PBE+rVV10L run on Co (cobalt metal) (Fm-3m) finished: elastic constant C12 = 181.6 GPa, elastic constant C44 = 152.8 GPa, largest spin moment on one atom = 1.637 μB, Poisson's ratio (Hill average) = 0.295, longitudinal speed of sound in a polycrystal = 6.311 km/s, transverse speed of sound in a polycrystal = 3.405 km/s [measured: C12 = 160 GPa (298 K), C44 = 92 GPa (298 K), Poisson's ratio = 0.337 (β (fcc), 298 K); Co (P63/mmc): longitudinal speed of sound = 5.827 km/s (298 K), transverse speed of sound = 3.1 km/s (293 K); Co (cubic close-packed (fcc), nanocrystalline, Fm-3m): ordered moment = 1.8 μB (film, 21.6 nm, for Co, 300 K, SQUID magnetometry)]
DFT-PBEsol run on PdNi2 (P-3m1) finished: elastic constant C12 = 155.6 GPa, elastic constant C13 = 134.3 GPa, elastic constant C33 = 368.0 GPa, elastic constant C44 = 82.05 GPa, largest spin moment on one atom = 0.736 μB
DFT-PBE run on L10 PdMn (P4/mmm) (remark: not the ground state) finished: elastic constant C12 = 83.88 GPa, elastic constant C13 = 124.5 GPa, elastic constant C33 = 163.7 GPa, elastic constant C44 = 82.43 GPa, largest spin moment on one atom = 3.945 μB, Poisson's ratio (Hill average) = 0.332 [measured: PdMn (CuAuI type, P4/mmm): ordered moment = 4.4 μB (for Mn, 298 K, neutron diffraction)]
DFT-PBE run on Ni (Fm-3m) finished: elastic constant C12 = 159.7 GPa, elastic constant C44 = 132.9 GPa, largest spin moment on one atom = 0.721 μB, Poisson's ratio (Hill average) = 0.290, longitudinal speed of sound in a polycrystal = 6.089 km/s, transverse speed of sound in a polycrystal = 3.309 km/s [measured: C12 = 147.3 GPa (single crystal, 293 K, adiabatic), C44 = 124.7 GPa (fcc), ordered moment = 0.6 μB (fcc, for Ni, 0 K, neutron diffraction), Poisson's ratio = 0.3 (fcc), longitudinal speed of sound = 5850 m/s, transverse speed of sound = 2990 m/s, or 2.99 km/s]